Simulation summary

## tetragonal Ti3Ta2Fe10Sn5 intermetallic (I4/mmm)
DFT (r2SCAN) results
B0: 142 GPa

## LaMnAsTe (Pmmn)
r²SCAN+rVV10 results
calculated electronic band gap: 0.45 eV

## tetragonal Li2HgZnI4 (lithium mercury zinc iodide) (I-42m)
hybrid DFT (HSE06) results
calculated electronic band gap: 3.03 eV

## Cu2Co2Pd12S7 (P-43m), (110) surface
DFT (r2SCAN) results
specific surface energy: 1.11 J/m²

## rhombohedral FeS (iron(II) sulfide) (R-3m)
r²SCAN+rVV10 results
cell volume per atom: 14.9 Å³ per atom
experimental value: FeS (P-62c): volume 15.10 Å³/atom (diffraction)

## NiNb2O6 (P42/mnm)
DFT (r²SCAN) results
r²SCAN bandgap before the G₀W₀ correction: 2.25 eV

## orthorhombic CaCo2AlSi2 (calcium cobalt aluminum silicide) (Pmm2)
DFT (r2SCAN) results
ΔHf: -0.45 eV atom⁻¹

## tetragonal Nb2Mo2Mn8InAlSn2 (P4/mmm)
r²SCAN+rVV10 results
ΔHf: -0.08 eV atom⁻¹

## MgMn2MoO6 (Pna21)
r²SCAN+U results
density: 4.67 g/cc
E_hull (compound itself excluded from the hull): 60 meV atom⁻¹

## Cd2TeSe (P-4m2)
G₀W₀@r²SCAN (with r²SCAN's spin-orbit coupling added) results
calculated minimum direct gap minus fundamental gap from G0W0 with spin-orbit coupling: 0.00 eV

## monoclinic FeNi3Ge4 (iron nickel germanide) (Pm), (11-1)-oriented surface
DFT (r2SCAN) results
specific surface energy: 1.46 J/m²

## monoclinic Cd3IrO6 (cadmium iridium oxide) (P21/c)
hybrid DFT (HSE06) results
calculated electronic band gap: 1.44 eV